Calculated properties

Calculations on β-Fe₂PO₅ (-1% uniaxial strain along [110]) with r2SCAN yield a volume of 11.1 Å³ per atom. As measured, unstrained Fe2PO5 (I41/amd) has a volume of 11.08 Å³/atom (293 K, diffraction).

Calculations on rhombohedral Ru₂CeCaO₆ in R32, #155 (at 2 GPa) with PBEsol yield a volume of 11.3 Å³ per atom.

With PBE, we obtain for Sn3Ge3N8 in C2 a volume of 13.4 Å³ per atom.

With PBE, we obtain for rhombohedral YGaLa₂O₆ in R3̄, #148 a volume of 13.9 Å³ per atom.

Calculations on cubic KCs in Pm3̄m, #221 with LAK yield a volume of 93.7 Å³ per atom.

With PET-OMat-S (machine-learned potential), we obtain for V2WTa in Fm-3m a volume of 15.2 Å³ per atom.

Calculations on trigonal SnK₂F₆ in P3̄m1, #164 with PBEsol yield a volume of 15.4 Å³ per atom.

Calculations on rhombohedral ScGa₃O₆ in R3, #146 with PBE yield a volume of 10.6 Å³ per atom.